Sr3Al2Si3O12 (Ia-3d): calculated and measured properties

Volume: calculated: r2SCAN0 11.04 Å³/atom; DFT (r2SCAN) 11.23 Å³/atom | measured: 10.96 Å³/atom (diffraction)